Simulation summary

Crystal, Space group, System, Theory, Remark, Result, experiment
rhombohedral ordered Zr0.5Hf0.5C, "R-3m, rhombohedral", lattice parameters set to ZrTaC2 values, optB86b-vdW, -, calculated band gap 0.00 eV, -
tetragonal CuLaOSe, "P4/nmm, tetragonal", +3% (001) biaxial strain, GGA-PBEsol, -, "energy relative to the unstrained cell 13.62 meV/atom; mean in-plane stress, positive in tension 4.058 GPa", -
Pt3SnS2Se6, -, "nanosheet, uniaxially strained by +1.6% along a shortest lattice vector, transverse dimensions unchanged", RPBE, -, ionization energy 5.46 eV, -
trigonal Ge2SbGaTe5, "P3m1, trigonal", +3% (0001) biaxial strain, rev-vdW-DF2, -, volume 28.9 Å³ per atom, -
AlN, Fm-3m, -, GGA-PBE, -, calculated smallest direct gap 5.405 eV, "AlN (F-43m): smallest direct gap = 5.93 eV (film, spectroscopic ellipsometry)"
In3Ga3N4As2, Cm, +3% biaxial strain in the (001) plane, GGA-PBEsol, doubtful, energy relative to the unstrained cell 11.27 meV/atom, -
tetragonal Al6WTi, "P4/mmm, tetragonal", -, PET-MAD-S 1.6 (machine-learned potential), -, volume 15.1 Å³ per atom, -
hexagonal FeCu, "P-6m2, hexagonal", -1% (10-10) biaxial strain, GGA-PBE, -, magnetic moment 1.25 μB per atom, "unstrained FeCu (alloy, Fm-3m): saturation moment per atom = 1.162 μB (0 K, saturation magnetization)"
monoclinic Sb2ScAlO6, "C2/m, monoclinic", -, PW91, doubtful, hole mass (harmonic mean over directions) 1.573 m_e, -
Sn6PbSi3, Cm, -, LAK, doubtful, density of states within about 0.2 eV of the Fermi level 0.010 states/eV per atom, -
PrAlO2S, P4/mmm, -, GGA-PBE, doubtful, density of states within about 0.2 eV of the Fermi level 1.281 states/eV per atom, -
Sc3Al2N5, Immm, -, GGA-PBEsol, -, bulk modulus 227 GPa, -
trigonal Al5GaAs6, "P3m1, trigonal", -, SevenNet-0 (machine-learned potential), -, formation energy -0.47 eV per atom, -
β-Fe2PO5, "I41/amd, tetragonal", +1% [110] uniaxial strain, r²SCAN, -, volume 11.2 Å³ per atom, "unstrained Fe2PO5 (I41/amd): volume = 11.08 Å³/atom (293 K, diffraction)"
monoclinic MgCaOS, "Cm, monoclinic", -, GGA-PBE, doubtful: it includes the strain energy of another functional's geometry, formation energy -2.14 eV per atom, -
tetragonal AlGa5As6, "P-4m2, tetragonal", at a pressure of 6 GPa, GGA-PBEsol, doubtful, electron effective mass 0.09 electron masses, -
orthorhombic SnGeSeTe, "Amm2, orthorhombic", -1.5% (001) biaxial strain, SevenNet-l3i5 (machine-learned potential), -, volume 27.7 Å³ per atom, -
β-WSi2, -, -3% (0001) biaxial strain, GGA-PBE, -, "energy relative to the unstrained cell 35.08 meV/atom; mean in-plane stress, positive in tension -14.50 GPa", -
Mo4Se7S, Cm, -, GGA-PBEsol, -, hole mass (harmonic mean over directions) 0.847 m_e, -
cubic Ru5Ti3, "Im-3m, cubic", -, SevenNet-l3i5 (machine-learned potential), -, lowest optical phonon at the zone centre (negative if imaginary) 75.18 cm⁻¹, -
WTe2, -, nanosheet, HSEsol, -, calculated band gap 1.43 eV, -
hexagonal SnHgS2, "P-6m2, hexagonal", -, HSE03, -, calculated band gap 0.53 eV, -
MgFeSn2H6, Amm2, -, GGA-PBE, -, density of states within about 0.2 eV of the Fermi level 0.251 states/eV per atom; spin polarisation near the Fermi level -32.53 %; largest spin moment on one atom 1.619 μB, -
PbCdS2, P3m1, at 1.5 GPa, PBE0, -, calculated smallest direct gap 3.168 eV, -